Simulation summary

Crystal & Symmetry & System & Method & Remark & Result & measured \\
\hline
NiTeO & P4/nmm, No. 129 & - & LDA+U & doubtful: a missing or small moment may come from starting with too little spin, or none & calculated band-gap energy 0.00 eV & - \\
Cd2Zn2S3Se & R3m & - & Stillinger-Weber (force field) & - & C44 36.96 GPa; Poisson's ratio (Voigt–Reuss–Hill average) 0.265; isotropic aggregate VP 5.084 km/s; speed of sound (shear waves, polycrystal) 2.875 km/s; θD from elastic constants 334.4 K & - \\
Rh₂Al₃ & P3̄m1, No. 164 & - & LDA & - & calculated band-gap energy 0.00 eV & - \\
Sc₃Al₂GaN₆ & P3m1, No. 156 & - & PBEsol & without LO-TO splitting & highest optical phonon frequency at Γ 768 cm^-1 & - \\
LiAgIn2Te4 & I-4 & on the lattice of LiAgGa2Te4 & HSE06 & - & calculated band-gap energy 1.93 eV & - \\
Hf₃SSe₂Te₃ & P3m1, No. 156 & -4.5% biaxial strain parallel to (0001) & rVV10 & - & mean atomic volume 26.1 Å^3/atom & - \\
CdGeAs₂ & C2, No. 5 & - & r2SCAN & - & DOS near EF (about ±0.4 eV) 0.171 states/eV per atom; highest Γ-point phonon frequency of the simulation cell 271.6 cm^-1 & - \\
PbF₂ & P4₂/mnm, No. 136 & - & PBEsol & - & B0 59 GPa & PbF2 (Fm-3m): bulk modulus 63 GPa (at 296 K, from adiabatic elastic data) \\
NaSbO₂ & C2/c, No. 15 & - & TASK & - & harmonic average of the effective mass of holes over crystal directions 1.119 m0 & - \\
YCu₂Al₃ & P6/mmm, No. 191 & [0001]–[112̄0] shear strain: +4.5% & r2SCAN & without LO-TO splitting & highest optical phonon frequency at Γ 472 cm^-1 & - \\
Mg₂Cd₂STe₃ & Cm, No. 8 & -3.6% biaxial strain parallel to (001), zero out-of-plane strain & BEEF-vdW & - & energy relative to the unstrained structure 24.75 meV per atom; average in-plane stress (σxx + σyy)/2 (tensile > 0) -3.458 GPa & - \\
Sc₃SiO & P4/mbm, No. 127 & - & HSE06 & - & DOS near EF (about ±0.4 eV) 0.358 states/eV per atom; highest Γ-point phonon frequency of the simulation cell 466.1 cm^-1 & - \\
MgTaRh₂ & P4/mmm, No. 123 & - & TM & - & formation energy from the elements -0.51 eV per atom & - \\
Li2TeIBr5 & Cm & +2% uniaxial strain along [100] & PET-OMat-S+D3(BJ) (machine-learned potential) & - & lowest zone-center optical phonon frequency (negative if imaginary) 58.62 cm^-1 & - \\
NiGaSn & F-43m & - & rSCAN & - & mean atomic volume 17.2 Å^3/atom & - \\
Sn₅Ge₂Si₃ & R3m, No. 160 & under an applied pressure of 3 GPa & PET-MAD-S 1.6 (machine-learned potential) & - & lowest zone-center optical phonon frequency (negative if imaginary) 26.66 cm^-1 & - \\
chalcopyrite ZnGeAs₂ & - & -1% [100] uniaxial strain & PBEsol & - & mean atomic volume 22.3 Å^3/atom & unstrained ZnGeAs2 (I-42d): volume 22.40 Å³/atom (diffraction) \\
CsLuInF₇ & Amm2, No. 38 & - & SevenNet-0 (machine-learned potential) & without LO-TO splitting & highest optical phonon frequency at Γ 480 cm^-1 & - \\
La₂AlGa & C2, No. 5 & - & HSE06 & - & calculated band-gap energy 0.00 eV & - \\
PdSnSe₃ & C2/m, No. 12 & - & r²SCAN+rVV10 & - & unit-cell parameter a 15.34 Å; cell parameter along the b axis 3.758 Å; lattice parameter c 9.597 Å; D_calc 5.801 g/cm^3; average distance from each atom to its closest neighbor 2.493 Å; angle between the a and c axes of the conventional cell 107.0 degrees & - \\
EuGe2-type BaSi₂ & - & - & HSE06 & - & DOS near EF (about ±0.2 eV) 0.250 states/eV per atom; average Fermi velocity 6.819 10⁵ m/s & - \\
Ag₂TiInO₄ & C2/m, No. 12 & - & MACE-MPA-0 (machine-learned potential) & not the ground state & B0 101 GPa & - \\
LuGaSe₂ & Pm, No. 6 & - & PBEsol & - & average nearest-neighbor distance at the 9-coordinate Lu site 2.924 Å & - \\
WTiO₄ & Imm2, No. 44 & - & r2SCAN & - & lowest zone-center optical phonon frequency (negative if imaginary) 115.2 cm^-1 & - \\